Calculated properties

r2SCAN meta-GGA predicts that RbCoF3 (Pm-3m) has a volume of 14 Å³/atom.
Experiment gives CeCu2Si2 (I4/mmm) a volume of 16.59 Å³/atom (198 K, diffraction). B3LYP predicts that tetragonal CeCu2Si2 (I4/mmm) has a volume of 18 Å³/atom.
Measurements on FeO4W (P2/c) find a volume of 11.13 Å³/atom (diffraction). revPBE+D3 predicts that ferberite (FeO4W) (remark: D3 may have made this false) has a volume of 11 Å³/atom.
HSE06+D3 gives chalcopyrite CdP2Si a volume of 20 Å³/atom.
PBE+D3 gives orthorhombic AgI2O8V (Pccn) a volume of 14 Å³/atom.
DFT (PBEsol) gives hexagonal Lu5Sn3 (P6_3/mcm) a volume of 25 Å³/atom.
In experiments on B6Si (Pm-3m), the volume is 10.06 Å³/atom (diffraction). SCAN predicts that cubic B6Si has a volume of 10 Å³/atom.
As measured, CoZr2 (I4/mcm) has a volume of 18.62 Å³/atom (diffraction). r2SCAN0 gives tetragonal CoZr2 (I4/mcm) a volume of 20 Å³/atom.
In experiments on Tl4Ta2S11 (P-1), the volume is 25.74 Å³/atom (diffraction). OFR2 gives Tl4Ta2S11 (P-1) a volume of 26 Å³/atom.
Experimentally, Au2K2S4Sn (P-1) has a volume of 26.85 Å³/atom (diffraction). RPBE predicts that triclinic Au2K2S4Sn (P-1) has a volume of 38 Å³/atom.
Experimentally, AgAsSe2 (R-3m) has a volume of 22.54 Å³/atom (diffraction). AM05 predicts that rhombohedral AgAsSe2 (R-3m) has a volume of 21 Å³/atom.
Experimentally, In2O4Sr (Pnma) has a volume of 13.10 Å³/atom (diffraction). vdW-DF3-opt2 gives CaFe2O4-type In2O4Sr a volume of 13 Å³/atom.
Measurements on EuKS4Si (P21) find a volume of 24.64 Å³/atom (170 K, diffraction). LAK predicts that monoclinic EuKS4Si (P2_1) has a volume of 26 Å³/atom.
In the lab, ErAu (Pm-3m) shows a volume of 22.08 Å³/atom (diffraction). BLYP gives ErAu (Pm-3m) a volume of 24 Å³/atom.
In experiments on Gd5Si3 (P63/mcm), the volume is 25.19 Å³/atom (diffraction). vdW-DF-cx gives Gd5Si3 (P63/mcm) a volume of 25 Å³/atom.
In the lab, CdIn2O4 (Fd-3m) shows a volume of 13.75 Å³/atom (diffraction). r2SCANh predicts that spinel CdIn2O4 has a volume of 14 Å³/atom.
HSE06 hybrid DFT predicts that A15 GaV3 has a volume of 15 Å³/atom.
Measurements on Nb5Si3 (I4/mcm) find a volume of 16.03 Å³/atom (diffraction). BEEF-vdW gives tetragonal Nb5Si3 (I4/mcm) a volume of 16 Å³/atom.
When AuIn2 (Fm-3m) is measured, the volume is 22.91 Å³/atom (diffraction). r2SCAN+rVV10 predicts that AuIn2 (Fm-3m) has a volume of 23 Å³/atom.
Experimentally, CsF (Fm-3m) has a volume of 27.11 Å³/atom (diffraction). r2SCAN meta-GGA predicts that rock-salt CsF has a volume of 27 Å³/atom.
When NiCO3 (R-3c) is measured, the volume is 9.05 Å³/atom (diffraction). r2SCAN+U, at 300 K with vibrations gives NiCO3 (R-3c) a volume of 9 Å³/atom.
When CuGa3K2Se6 (C2/c) is measured, the volume is 26.18 Å³/atom (293 K, diffraction). HSEsol gives monoclinic CuGa3K2Se6 (C2/c) a volume of 26 Å³/atom.
Experimentally, BBi3O9Te (P63) has a volume of 13.97 Å³/atom (293 K, diffraction). RPBE predicts that hexagonal BBi3O9Te (P6_3) has a volume of 15 Å³/atom.
When Cu3Pd (Pm-3m) is measured, the volume is 12.56 Å³/atom (diffraction). DFT (PBEsol) gives L12 Cu3Pd a volume of 12 Å³/atom.